Simulation summary

gamma-Si3N4 by LDA (remark: doubtful: it includes the strain energy of another functional's geometry) => formation energy -1.43 eV/atom [experiment: formation enthalpy -776 kJ/mol (powder, oxide melt drop solution calorimetry)]
Au1 H4 In1 [Cmmm] by LDA (remark: doubtful: it includes the strain energy of another functional's geometry) => formation energy 0.22 eV/atom
TaWMo2P4 [Pmm2] by GGA-PBEsol (remark: doubtful: it includes the strain energy of another functional's geometry) => formation energy -0.73 eV/atom
La1 Lu1 O6 Sc2 [P4/mmm] by LAK (remark: doubtful: it includes the strain energy of another functional's geometry) => formation energy -3.46 eV/atom
Al3 P1 Sb2 [I-4m2] by SevenNet-0 (machine-learned potential) => formation energy -0.28 eV/atom
Ba1 Hf1 O6 Pb1 Zr1 [Pmm2] by SevenNet-l3i5 (machine-learned potential) => formation energy -2.89 eV/atom
MgRuAs2 [R3m] by PW91 (remark: doubtful: it includes the strain energy of another functional's geometry) => formation energy 0.03 eV/atom
Ag3 Al3 Cu1 Pt1 [P4mm] by LDA (remark: doubtful: it includes the strain energy of another functional's geometry) => formation energy -0.18 eV/atom
Al1 B5 N3 P3 [P-6m2] by LDA (remark: doubtful: it includes the strain energy of another functional's geometry) => formation energy -0.12 eV/atom
In2 S1 Se1 [R3m] by PET-OMat-S+D3(BJ) (machine-learned potential) => formation energy -0.54 eV/atom
Ge4 Sn3 Te7 [C2/m] by LDA (remark: doubtful: it includes the strain energy of another functional's geometry) => formation energy -0.14 eV/atom
Mo1 S4 Se4 W3 [Pm] by r2SCAN+rVV10 (remark: doubtful: it includes the strain energy of another functional's geometry) => formation energy -0.81 eV/atom
Ca2 O6 Sn1 Zr1 [Fm-3m] by GGA-PBE => formation energy -2.63 eV/atom
MoCrC2Te2 [P2/m] by r²SCAN (remark: doubtful: it includes the strain energy of another functional's geometry) => formation energy 0.78 eV/atom
ZrTiS3Se [P3m1] by SevenNet-0 (machine-learned potential) (remark: doubtful: it includes the strain energy of another functional's geometry) => formation energy -1.33 eV/atom
Mg1 O3 Sn1 [C2/m] by GGA-PBEsol => formation energy -2.11 eV/atom
Al1 Ga1 Sb2 [P4/mmm] by GGA-PBEsol => formation energy 0.03 eV/atom
Ag3 Au1 [P6_3/mmc] by PET-OMat-S (machine-learned potential) => formation energy -0.05 eV/atom
K2Pb2CS [P3m1] by GGA-PBEsol (remark: doubtful: it includes the strain energy of another functional's geometry) => formation energy 0.26 eV/atom
In1 La2 Pb1 Si2 [Imm2] by rSCAN (remark: doubtful: it includes the strain energy of another functional's geometry) => formation energy -0.48 eV/atom
Hf1 O2 Pb1 [R3m] by GGA-PBE (remark: doubtful: it includes the strain energy of another functional's geometry) => formation energy -1.97 eV/atom
Ga2 Pt1 Ru1 [P4/mmm] by LDA => formation energy -0.50 eV/atom
layered Li2MnO3 [C2/m] by PBE+U => formation energy -2.20 eV/atom [experiment: formation enthalpy -1230 kJ/mol, or -2.13 eV/atom (powder, quoted experimental value)]
Sn2S2TeSe [P3m1] by optB88-vdW => formation energy -0.29 eV/atom